{"formula": "stishovite (SiO2)", "case": "neutral O self-interstitial, 48-atom cell", "xc": "PBEsol", "largest shift of a host atom [Å]": 0.591}
{"formula": "hexagonal ZnTe", "sg": "#186", "case": "(11-20) surface, 10.7 Å film", "xc": "HSE06@PBE", "calculated smallest direct gap [eV]": 2.823, "expt.": "ZnTe (P63mc): optical gap 3.13 eV (nanostructure, 1.5 nm, (11-20) face, UV-Vis absorption)"}
{"formula": "KLaTi2O6", "sg": "#123", "case": "substitutional Cl impurity at the O site (site 3 of 3), 8.33% Cl", "xc": "vdW-DF-cx", "remark": "doubtful: the moment doesn't fit the electron count, so bands are partly filled on this k-mesh", "calculated widest gap near the Fermi level [eV]": 1.962, "calculated gap between filled and empty levels [eV]": 0.000}
{"formula": "In2Ga3Al2As7", "sg": "#1", "case": "neutral As vacancy (next to 3 Al and 1 In), 28-atom cell, from the pure elements", "xc": "PBEsol", "formation energy [eV]": 3.20}
{"formula": "SnGeSe2", "sg": "Pmn21", "case": "Br substituting for Se (next to 3 Ge), 1 in 16", "xc": "rVV10", "lattice constant a [Å]": 4.091, "lattice constant b [Å]": 11.56, "lattice constant c [Å]": 4.563, "mean distance from the doped site to its 3 nearest neighbours [Å]": 2.992, "change in volume per atom [%]": 0.087}
{"formula": "TiFe", "sg": "Pm-3m", "xc": "r2SCAN", "lattice constant a [Å]": 2.939, "density [g/cm³]": 6.783, "mean distance to the nearest neighbour [Å]": 2.545, "shortest distance between two atoms [Å]": 2.545, "expt.": "a = 2.976 Å (bcc), density 6.5 g/cm³ (CsCl type)"}
{"formula": "PbZrO3", "sg": "#99", "xc": "SevenNet-0 (machine-learned potential)", "volume [Å³ per atom]": 15.2, "expt.": "PbZrO3 (Pbam): volume 14.25 Å³/atom (300 K, diffraction)"}
{"formula": "Pt8Ge3Si5", "sg": "Pm", "case": "neutral Ge vacancy (next to 1 Ge, 6 Pt and 1 Si), 32-atom cell", "xc": "r2SCAN", "mean outward shift of the defect site's first shell of neighbours [Å]": -0.038, "largest shift of a host atom [Å]": 0.211}